Simulation summary

When a sheet of aluminium chloride is calculated with HISS, the theoretical max. energy gap near EF is 7.998 eV and the theoretical energy of the lowest unoccupied state relative to the highest occupied state is 7.998 eV.

When a neutral Ta-site vacancy in Fr2 O4 Ta1 Tl1 [No. 44] (32-atom cell) is calculated with DFT (PBEsol), the total spin moment ms of the cell is 5 μ_B and the largest atomic spin magnetic moment is 1.397 μ_B.

We ran r2SCAN meta-GGA on Cu1 In1 Y4 [No. 11] and found that its closest atom–atom distance is 2.710 angstrom.

When In on the Si site (site 3 of 3) in Si4 Ta3 Ti3 [No. 5] (1 in 12) is calculated with HSE06 hybrid DFT, the average DOS within approximately ±0.4 eV of the Fermi level is 0.293 states/eV per atom.

When Sr3Ti2AlO9 [P-3m1] is calculated with optPBE-vdW, the average DOS within approximately ±0.4 eV of the Fermi level is 0.386 states/eV per atom.

When a (110) film of Hf2 In1 Zn1 (about 8 Å thick, with Mg for the outermost In) is calculated with HISS+SOC, the theoretical bandgap is 0.00 eV.

When Ba on the Rb site in Ag1 F6 Pd1 Rb2 [No. 139] (1 in 6) is calculated with PET-OMat-S (machine-learned potential), the substitutional energy is -2.90 eV.

We ran r2SCAN meta-GGA on a neutral Ga vacancy in BaPd3Ga4 [P4/mmm] (32-atom cell, from the pure elements) and found that its formation energy E_f is 1.43 eV.

We ran r²SCAN+D3(BJ)-ATM on the (010) surface of YSeO3F [P21/m] (10.5 Å film) and found that its EA is 2.66 eV.

We ran HSE06 hybrid DFT on As2 Pt1 Rb4(11-20) surface [No. 166] (5.8 Å film) and found that its average DOS within approximately ±0.2 eV of the Fermi level is 0.625 states/eV per atom.

When Al on the Ta site in rock-salt tantalum carbide [No. 225] (1 in 16) is calculated with r2SCAN meta-GGA, the average DOS within approximately ±0.4 eV of the Fermi level is 0.311 states/eV per atom.

When a neutral S vacancy (site 2 of 3) in Ti3InS6 [P-3m1] (30-atom cell, from the pure elements) is calculated with r2SCAN meta-GGA (remark: doubtful: it includes the strain energy of another functional's geometry), the formation energy E_f is 2.28 eV.

We ran r2SCAN meta-GGA on Re on the Pt site (4-fold site) in diplatinum silicide [No. 157] (1 in 18) and found that its substitutional energy is 1.96 eV.

When La3 Pt1 Rh2 Sn3(10-10) surface [No. 189] (19.4 Å film) is calculated with HSE06 hybrid DFT, the average DOS within approximately ±0.2 eV of the Fermi level is 0.444 states/eV per atom.

When Ge1 I1 La1 [No. 164] is calculated with r²SCAN+D3(BJ), the lattice constant a is 4.388 angstrom, the c-axis lattice parameter is 11.69 angstrom, the theoretical density is 5.768 g/cm³, the mean nearest-neighbor separation is 3.007 angstrom and the average layer-to-layer distance is 11.69 angstrom. Experimentally, it has a = 4.272, c = 11.835 Å.

When Al3 V2 [No. 213] is calculated with WC (remark: doubtful: it includes the strain energy of another functional's geometry), the E_f is -0.14 eV per atom.

We ran HSE12 on the (100) surface of Y2Se2Te [Immm] (8.4 Å film) and found that its theoretical bandgap is 2.14 eV.

We ran PET-OMAD-S+D3(BJ) (machine-learned potential) on Ca1 Cs2 S3 Se1 Zn2 [No. 8] and found that its Hill-averaged shear modulus GH is 22.00 GPa, its Hill-averaged Young's modulus is 54.55 GPa, its max. Γ phonon freq. (computed cell) is 328.4 cm⁻¹, its mixing energy relative to Cs2CaZn2S4 and Cs2CaZn2Se4 in the C2/m structure is 1.087 meV per atom, its polycrystalline Poisson's ratio ν (Hill average) is 0.240 and its longitudinal wave velocity of the polycrystalline aggregate is 3.767 km s⁻¹.

We ran DFT (PBEsol) on a (100) film of Ca1 Sc1 Se2 (about 8 Å thick ({110} on the underlying cubic axes), with Sr for the outermost Ca) and found that its mean nearest-neighbor separation is 2.713 angstrom, its geometric thickness (center to center of the outermost atoms) is 6.332 angstrom and its distance from a substituted site to the nearest host atom in the film is 2.883 angstrom.

We ran OFR2 on neptunium monophosphide [No. 221] and found that its average DOS within approximately ±0.4 eV of the Fermi level is 1.602 states/eV per atom, its spin polarisation in the vicinity of the Fermi level is 82.24 % and its largest atomic spin magnetic moment is 3.736 μ_B. In the lab, NpP (NaCl type, Fm-3m) shows an ordered moment of 2.3 μB (for Np, larger of two moments in 3+3- structure).

We ran vdW-DF3-opt2 on the (110) surface of Zr2Ti3Ni2 [C2/m] (14.3 Å film) and found that its average DOS within approximately ±0.2 eV of the Fermi level is 1.309 states/eV per atom.

When the (100) surface of Ba2CdB2O6 [C2/m] (12.7 Å film) is calculated with HSE06 hybrid DFT, the EA is 0.95 eV.

When Bi on the Se site (next to 3 Cu and 1 Ge) in orthorhombic copper germanium selenide (1 in 15) is calculated with r2SCAN meta-GGA, the average DOS within approximately ±0.4 eV of the Fermi level is 0.244 states/eV per atom.

We ran r²SCAN+SOC on the neutral Sr self-interstitial in As3 Rh6 Sb1 Sr1 [No. 187] (33-atom cell) and found that its average DOS within approximately ±0.4 eV of the Fermi level is 0.457 states/eV per atom.

We ran r²SCAN+rVV10 on Cr on the Pt site in Pt1 Te1 [No. 166] (1 in 14) and found that its lattice constant a is 3.974 angstrom, its c-axis lattice parameter is 20.16 angstrom, its average of the 6 shortest interatomic distances from the doping site is 2.667 angstrom and its change in cell volume per atom is 0.197 %.

When Au5 Sb2 Sn2(010) surface [No. 12] (6.7 Å film) is calculated with DFT (PBEsol) (remark: doubtful: the cells may differ in a second way, such as a distortion that only some of them made, so their differences needn't come from the stated change), the specific surface energy is 0.48 J/m2.

When a (100) film of ordered Ba0.5Sr0.5Au2 (about 7 Å thick ({11-20} on the underlying hexagonal axes), with Ag for the outermost Au) is calculated with HSE06 hybrid DFT, the average DOS within approximately ±0.2 eV of the Fermi level is 0.280 states/eV per atom.

We ran DFT (PBEsol) on RbTlIn2I4 [P2/m] and found that its Hill-averaged shear modulus GH is 6.35 GPa, its Hill-averaged Young's modulus is 16.85 GPa, its polycrystalline Poisson's ratio ν (Hill average) is 0.326, its longitudinal wave velocity of the polycrystalline aggregate is 2.203 km s⁻¹, its polycrystalline transverse sound velocity is 1.120 km s⁻¹ and its Debye characteristic temperature from elastic data is 107.4 K.

When the (010) surface of Ti3Mo5 [C2/m] (4.5 Å film) is calculated with DFT (PBEsol), the specific surface energy is 2.67 J/m2.

We ran r2SCAN meta-GGA on Mg2Zn2Te3Se [Pm] and found that its volume per atom is 29.3 Å³/atom.

We ran DFT (PBEsol) on baddeleyite-type titanium dioxide [No. 14] and found that its theoretical bandgap is 2.20 eV. Experiment gives TiO2 (anatase, I41/amd) a band gap of 3.2 eV (bulk value).

We ran r2SCAN meta-GGA on a neutral Ba vacancy in BaSrGe2 [Pmc21] (32-atom cell) and found that its largest atomic shift in the host crystal is 0.192 angstrom.